Simulation summary

In2Ga4PSb5 (P3m1) / PBEsol / reflectance at 589 nm: 44.78 % / refractive index at 589 nm: 4.701 / extinction coefficient at 589 nm: 1.246 / refractive index at 193 nm: 0.782 / extinction coefficient at 193 nm: 2.205
Al3RhCo4Ir4 (P2/m) / PET-OMat-S (machine-learned potential) (remark: without LO-TO splitting) / top optical phonon: 391 cm⁻¹
WMo4Ge3 (I4/mcm) / r²SCAN / volume: 15.1 Å³ per atom
Ga4AlP5 (R3m), +2.4% equibiaxial strain in (0001), other strain components zero / GFN1-xTB (tight binding) / energy relative to the unstrained cell: 12.72 meV/atom / mean in-plane stress, positive in tension: 3.602 GPa
Pb3Zn3S2Se4 (P3m1) / HSE06 / calculated band gap: 1.09 eV
TaCrW2C3 (R3m), P = 12 GPa / r²SCAN / lattice constant a: 3.010 Å / lattice constant c: 28.33 Å / density: 14.27 g/cm³ / mean distance to the nearest neighbour: 2.070 Å / shortest distance from C to its first shell of neighbours: 1.909 Å / longest distance from C to its first shell of neighbours: 2.249 Å
NpIn3 (Pm-3m) / PBEsol / highest zone-centre vibration of the computed cell: 151.9 cm⁻¹ / largest spin moment on one atom: 3.888 μB [expt.: ordered moment = 1.5 μB (for Np, 4 K, Mössbauer spectroscopy)]
GeSb (R3m) / rVV10 / elastic constant C33: 36.74 GPa / elastic constant C44: 11.99 GPa / Poisson's ratio (Hill average): 0.274